orthorhombic FeY2B10 (space group Pbam); r2SCAN; C11: 356 GPa; C12: 157 GPa; C13: 41.4 GPa; C22: 371 GPa; C23: 41.6 GPa; C33: 482 GPa
monoclinic NpPb3Na2Se6 (space group C2/m); r²SCAN+rVV10; electron density-of-states effective mass: 9.1 mₑ; CB effective density of states at 300 K: 6.9e+20 per cm³; CB1–CB2 separation within the CBM spin channel: 0.00 eV; effective mass (holes): 0.92 mₑ; hole DOS effective mass: 1.0 mₑ; 300 K effective density of valence-band states N_V: 2.5e+19 per cm³
HfZr3As2P2 (space group P3m1); r2SCAN; average net Bader charge per Hf atom: 1.75 e; average net Bader charge per Zr atom: 1.68 e; average net Bader charge per As atom: -1.50 e; average net Bader charge per P atom: -1.89 e
ScNiSi (space group Pnma); r2SCAN; volume: 14.7 Å3/atom; vs experiment: volume = 14.81 Å³/atom (diffraction)